Calculated properties

α-tetrathiafulvalene (C6H4S4) (P21/c), at 6 GPa | HSE06+D3(BJ) | theoretical E_g (direct): 1.630 eV
GaIn5P4Sb2 (Pmm2), +1.6% equibiaxial strain in (010), other strain components zero | M06-HF | theoretical E_g (direct): 4.774 eV
wurtzite SiGe (P63mc) | DFT-HSE06 | theoretical E_g (direct): 1.129 eV
C2H4N2Se2 (P21/c) | GW (G0W0@HSE06) | theoretical E_g (direct): 4.027 eV
GaAlPAs (Pmm2) | M08-SO | theoretical E_g (direct): 3.899 eV
GeSi5C6 (P-4m2) | HLE17 | theoretical E_g (direct): 2.240 eV
Ti2ZrPbO7 (P2_1/m) | DFT-PBEsol | theoretical E_g (direct): 2.417 eV
ZrSe3 (Cmcm), under biaxial strain of -1% in the (010) plane | optB88-vdW | theoretical E_g (direct): 0.576 eV
ordered Cs0.5Rb0.5O4Br0.5Cl0.5 (R3m) | DFT-PBEsol | theoretical E_g (direct): 3.310 eV
SnS, two-dimensional crystal | DFT-PBEsol | theoretical E_g (direct): 1.289 eV
Al4InBP6 (Cm) | DFT (LDA) | theoretical E_g (direct): 0.701 eV
Cd3Pb2Se4Te (R3m) | HISS+SOC | theoretical E_g (direct): 0.791 eV | directionally averaged hole effective mass (harmonic mean): 0.300 mₑ
KS (P-62m) | AM05 | theoretical E_g (direct): 1.817 eV
ordered Mg0.5Zn0.5O (Cm), under biaxial strain of +0.8% in the (001) plane | PBEsol+D3 | theoretical E_g (direct): 1.895 eV; vs experiment: Mg0.5Zn0.5O (alloy, P63mc): band gap 4.5 eV (film)
Zn5Hg2Se2Te5 (R3m) | DFT-r2SCAN (remark: doubtful: the gap is so narrow that the bands may be crossed or inverted) | theoretical E_g (direct): 0.030 eV
Ba9Ge4O (I4/m), +0.5% uniaxial strain along [001] | DFT-r2SCAN | theoretical E_g (direct): 0.424 eV
TiNaSe4 (P2_1/c), under biaxial strain of +1% in the (010) plane | DSH | theoretical E_g (direct): 2.077 eV
C6H6O7 (P2_12_12_1), under 0.5 GPa | HSE06+D3(BJ) | theoretical E_g (direct): 6.279 eV
Ta2Sc3N5O2 (I4/mmm) | SCAN | theoretical E_g (direct): 0.485 eV
Hg3PbSSe3 (P3m1), under biaxial strain of -3% in the (0001) plane | DFT-HSE06 | theoretical E_g (direct): 0.682 eV | E_strain: 13.68 meV/atom | avg. in-plane stress (+ = tension): -2.465 GPa
TaLaSrBaO6 (Cm), [001] axis strained by +3%, remaining dimensions unchanged | DFT-HSE06 | theoretical E_g (direct): 5.248 eV | E_strain: 9.417 meV/atom | uniaxial stress (+ tensile, − compressive): 6.539 GPa
Sc2SrS3O (Cmc2_1), under biaxial strain of +1.5% in the (001) plane | DFT-HSE06 | theoretical E_g (direct): 2.383 eV | E_strain: 3.460 meV/atom | avg. in-plane stress (+ = tension): 1.565 GPa
RaAgSH (P4/nmm) | DFT-HSE06 | theoretical E_g (direct): 2.397 eV | directionally averaged hole effective mass (harmonic mean): 0.868 mₑ
Ruddlesden-Popper Sr2SnO4 (I4/mmm), -3% uniaxial strain along [110] | mTASK | theoretical E_g (direct): 5.245 eV; vs experiment: unstrained Sr2SnO4 (Cmce): optical gap 4.6 eV (roughly, at an unstated temperature, by optical absorption)